[r2SCAN+rVV10] CaCl2-type PtO2: formation energy = -0.67 eV/atom; vs lab value: PtO2 (phase not stated): formation enthalpy = -134 kJ/mol (298 K)
[DFT-r2SCAN] Ca3Cu8Sn4 [P63mc]: formation energy = -0.31 eV/atom
[optB86b-vdW] Bi3InS6 [R3m]: formation energy = -0.45 eV/atom
[DFT-PBEsol] CuNb3O8 [P21/c]: formation energy = -2.39 eV/atom
[r2SCAN+rVV10] tetragonal perovskite SrHfO3: formation energy = -3.71 eV/atom; vs lab value: SrHfO3 (monoclinic): formation enthalpy = -1783.6 kJ/mol (298 K)
[DFT-r2SCAN] MgTa7W8 [P-43m], spin-restricted: formation energy = 0.04 eV/atom
[DFT-r2SCAN] Th3Pd12Hg [P4/mmm]: formation energy = -0.80 eV/atom
[DFT-r2SCAN] TaRu5Si4 [P4/mmm]: formation energy = -0.62 eV/atom
[r2SCAN+rVV10] Na3Ti2Si2O8(PO4) [Cc]: formation energy = -2.88 eV/atom
[r2SCANh] wurtz-stannite Ag2CdSiS4: formation energy = -0.61 eV/atom
[r2SCANh] Ga24ZrGe5O48 [P2/m]: formation energy = -2.11 eV/atom
[r2SCANh] ZnAlON [Pmc21]: formation energy = -1.72 eV/atom
[DFT-r2SCAN] La8Hf15MoIr16 [P-4m2], spin-restricted: formation energy = -0.87 eV/atom
[r2SCANh] In8Ga16Al7SbO48 [C2], spin-restricted: formation energy = -2.23 eV/atom
[DFT-r2SCAN] Mn2FeGaN [C2/m]: formation energy = -0.33 eV/atom
[DFT-PBEsol] Ac3P2S [Immm]: formation energy = -1.73 eV/atom
[r2SCANh] Sc3AlO6 [R-3]: formation energy = -3.76 eV/atom
[r2SCAN+rVV10] MnMo3Sb4O4F36 [P1]: formation energy = -2.45 eV/atom
[DFT-HSE06] La2Zr2O7 pyrochlore: formation energy = -3.65 eV/atom; vs lab value: formation enthalpy = -4102 kJ/mol, or -3.865 eV/atom (powder, 298 K, high-temperature oxide melt drop solution calorimetry)
[DFT-r2SCAN] Hf2Cr2C3 [C2/m], spin-restricted: formation energy = -0.55 eV/atom
[DFT-r2SCAN] Y2Rh3Ga [R-3m]: formation energy = -0.90 eV/atom
[r2SCAN+rVV10] CsAlTe2 [I4/mcm]: formation energy = -0.98 eV/atom
[DFT-r2SCAN] Ac2Sb3O9H3 [Pnma]: formation energy = -1.74 eV/atom
[DFT-r2SCAN] Ti2TaC2 [C2/m]: formation energy = -0.80 eV/atom